Simulation summary

r²SCAN gives Ta2MoC3 (C2/m) (+1.5% uniaxial strain along [001]) a computed energy band gap of 0.00 eV.
PBEsol predicts that PdIrCo4Pt2 (P2/m) has a computed energy band gap of 0.00 eV.
r2SCAN0 predicts that orthorhombic lanthanum dititanate (No. 36) (-2.25% (001) biaxial strain) has a computed energy band gap of 5.87 eV. Measurements on unstrained La2Ti2O7 (layered perovskite, P21) find a band gap of 4.05 eV (powder, UV-Vis diffuse reflectance).
r²SCAN gives ordered Cd0.5Zn0.5Te (No. 115) (using the HgZnTe2 cell parameters) a computed energy band gap of 1.34 eV.
HSE06@PBE predicts that Cd3Pb3S5Se (P3m1) has a computed energy band gap of 1.08 eV.
HSE03 predicts that SnZnO2 (No. 187) (using the CuZnO2 cell parameters) has a computed energy band gap of 0.00 eV.
HSE06@PBE predicts that SnSi2Ge3 (No. 9) (+1.5% (001) biaxial strain) has a computed energy band gap of 0.70 eV.
HSE06 predicts that Cs2NaAlF6 (No. 225) has a computed energy band gap of 9.75 eV.